{"formula": "rhombohedral Sn3Mg2S3Se2", "sg": "R-3m, no. 166", "xc": "HSE06", "calculated band gap [eV]": 0.45}
{"formula": "orthorhombic PtK2Te2", "sg": "Cmc21, no. 36", "xc": "r2SCAN", "calculated band gap [eV]": 1.28}
{"formula": "Zr2Zn3Si", "sg": "Pmm2", "case": "on the lattice of Zr2Zn3Ga", "xc": "PBEsol", "calculated band gap [eV]": 0.00}
{"formula": "tetragonal Zn4CdO5", "sg": "I4/mmm, no. 139", "xc": "HSE06", "calculated band gap [eV]": 1.45}
{"formula": "trigonal SnTaZrTe6", "sg": "P3m1, no. 156", "xc": "HSE12s+SOC", "calculated band gap [eV]": 0.00}
{"formula": "B4 magnesium selenide", "case": "(0001) in-plane biaxial strain of -1%", "xc": "HSE06", "calculated band gap [eV]": 3.72, "measured": "unstrained MgSe (zinc blende, F-43m): band gap 4.05 eV (300 K)"}
{"formula": "monoclinic Pb3S2Cl2", "sg": "C2/m, no. 12", "xc": "r2SCAN", "calculated band gap [eV]": 1.83}
{"formula": "tetragonal Co4Si", "sg": "I4/m, no. 87", "case": "[001] axis strained uniaxially by -1.5%", "xc": "HSE06", "calculated band gap [eV]": 0.00}
{"formula": "tetragonal SnAl4SiSe2", "sg": "I-4, no. 82", "xc": "HSE06", "calculated band gap [eV]": 1.51}
{"formula": "kesterite ZnAg2SiS4", "xc": "HSE06", "calculated band gap [eV]": 2.82, "measured": "ZnAg2SiS4 (Pc): optical gap 3.28 eV (at an unstated temperature, by diffuse reflectance spectroscopy)"}
{"formula": "trigonal AlGa3N3As", "sg": "P3m1, no. 156", "xc": "HISS+SOC", "calculated band gap [eV]": 0.00}
{"formula": "orthorhombic LiCuPt2", "sg": "Pmmm, no. 47", "xc": "r²SCAN+SOC", "calculated band gap [eV]": 0.00}
{"formula": "tetragonal Pt2KP2", "sg": "I4/mmm, no. 139", "xc": "BEEF-vdW", "calculated band gap [eV]": 0.00}
{"formula": "rhombohedral Sr2KO6I", "sg": "R-3, no. 148", "xc": "LDA", "calculated band gap [eV]": 2.10}
{"formula": "rhombohedral magnesium germanium nitride", "sg": "R3m, no. 160", "xc": "HSE06+D3(BJ)", "calculated band gap [eV]": 1.53, "measured": "MgGeN2 (Pna21): band gap 4.28 eV (film, optical transmittance)"}
{"formula": "rhombohedral AlScIn2As4", "sg": "R3m, no. 160", "case": "cell parameters taken from In2GaAlAs4", "xc": "HSE06", "calculated band gap [eV]": 1.59}